According to r²SCAN, the (001) surface of Na3SbS4 (I-43m) (7.1 Å film) has a calculated smallest direct gap of 2.708 eV.
At the GGA-PBEsol level, a neutral Ga-on-Cd antisite (site 2 of 2) in LiCdGa2 (P2/m) (24-atom cell, from the pure elements) shows a formation energy of 0.0 eV.
At the DFT-LDA level, Sb substituting for Ge in a sheet of GeTiO3 (25% Sb) (remark: doubtful) shows a work function of 3.5 eV.
According to PBE+D3(BJ), an atomically thin sheet of TaMoS4 (#6) (1 ML) has a cleavage energy of 0.6 J/m2.
At the RPBE level, SnGeSi6O16 (C2) shows a formation energy of -2.2 eV/atom.
According to GGA-PBE, the (11-20) surface of MoP (#187) (6.5-Å-thick slab) has a work function of 4.6 eV.
At the PBE+D3(BJ) level, the (110) surface of B1 MgS (11.0-Å-thick slab) shows a calculated smallest direct gap of 1.618 eV.
At the GGA-PBE level, the (010) surface of AlBN2 (Cm) (4.1 Å film) shows a mean distance to the nearest neighbour of 1.571 Å, a distance between the film's outermost nuclei of 2.887 Å and a shortest distance between two atoms of 1.446 Å.
According to DFT-LDA, an atomically thin sheet of tetradymite-type Sb2SeTe2 (1 ML) has an electron affinity of 4.6 eV.
At the HSE level, a thin film exposing the (10-10) face of ZnSe (approx. thickness 10 Å, O instead of the outermost Se) shows an ionization potential of 6.0 eV.
According to r²SCAN, Cs2PdI6 (I4/mmm) has a calculated band gap of 0.7 eV.
At the HSE06@PBE level, the (010) surface of Nb2O5 (Pmmn) (19.3 Å film) shows a calculated smallest direct gap of 3.930 eV. Experiment gives bulk Nb2O5 (orthorhombic T-phase, Pbam) a band gap of 3.42 eV (powder, UV-vis spectroscopy).
According to GGA-PBEsol, HfMoCo4 (#216) has a lattice constant a of 6.643 Å.
According to r²SCAN, PtNi3Si4 (R3) has a density of states within about 0.4 eV of the Fermi level of 0.370 states/eV per atom.
At the GGA-PBE level, the (010) surface of CuInSSe (#9) (12.1-Å-thick slab) shows an ionization potential of 5.0 eV.
According to PET-OMat-S (machine-learned potential), TiVSi2 (#65) has a shear modulus (Hill average) of 59.07 GPa and a Young's modulus (Hill average) of 156.1 GPa.
At the GGA-PBEsol level, Ga(Al)× (site 8 of 8) in GaAl11 (#38) (36-atom supercell, Ga-rich conditions) (remark: doubtful) shows a formation energy of 0.1 eV.
At the r²SCAN+D3(BJ) level, Sb(Se) (site 1 of 2) in KNaLi2Se2 (#99) (on 1 of 8 sublattice sites) (remark: doubtful: it includes the strain energy of another functional's geometry) shows a substitution energy of 3.5 eV.
At the GGA-PBE level, Nb8CN7 (#164) shows a formation energy of -1.1 eV/atom.
At the r²SCAN+D3(BJ) level, a sheet of SnSSe (P21/m) (1 layer) shows an ionization potential of 6.5 eV.
According to r²SCAN, the (110) surface of YSc3InN5 (I4mm) (4.6 Å film) has an ionization potential of 3.4 eV.
At the RPBE level, BaSiGe (#109) (remark: doubtful: it includes the strain energy of another functional's geometry) shows an energy of mixing from BaGe2 and BaSi2 in the I41/amd structure of 13.85 meV/atom.
According to GGA-PBEsol, the (001) surface of TiNiGe (#62) (3.5-Å-thick slab) has a surface energy of 2.3 J/m2.
At the r²SCAN level, V(Mg)× (site 2 of 2) in CaMg3H8 (#71) (periodic cell with 24 atoms) shows a mean outward shift of the defect site's first shell of neighbours of -0.122 Å and a largest shift of a host atom of 0.832 Å.
At the GGA-PBEsol level, Li2O (Fm-3m) shows a volume of 8 Å³/atom. Experimentally, Li2O (Fm-3m) has a volume of 8.19 Å³/atom (diffraction).
At the GGA-PBEsol level, the (110) surface of B2 NiAl (4.1-Å-thick slab) (remark: doubtful: it includes the strain energy of another functional's geometry) shows a surface energy of 1.9 J/m2.
At the PET-MAD-S 1.6 (machine-learned potential) level, Th4As3P (#229) shows a shear modulus (Hill average) of 13.40 GPa, a Young's modulus (Hill average) of 38.20 GPa, a highest zone-centre vibration of the computed cell of 186.9 cm⁻¹, a Poisson's ratio (Hill average) of 0.425, a longitudinal speed of sound in a polycrystal of 3.154 km/s and a transverse speed of sound in a polycrystal of 1.136 km/s.
At the GGA-PBE level, the (11-20) surface of GaAl2PAs2 (#156) (4.0-Å-thick slab) shows an electron affinity of 3.6 eV.
At the HSE06@PBE level, the (0001) surface of GaAlO3 (R-3) (8.9 Å film) shows a calculated smallest direct gap of 5.236 eV. As measured, GaAlO3 (alloy, R-3c) has a band gap of 6.45 eV (film, XPS energy-loss onset).
According to rSCAN, the (0001) surface of D019 Zr3Al (10.0-Å-thick slab) has a calculated band gap of 0.0 eV. Measurements on bulk Zr3Al (Pm-3m) find a band gap of 0 eV (a metal, no gap).
At the PET-OMat-S (machine-learned potential) level, As(Ga)× (site 4 of 4) in Ga4AsSb3 (#156) (32-site supercell, all Δμ = 0 relative to the elemental phases) shows a formation energy of 1.3 eV.
At the r²SCAN level, the (11-20) surface of AuCuSnBi (#156) (4.4-Å-thick slab) (remark: doubtful) shows a work function of 4.4 eV.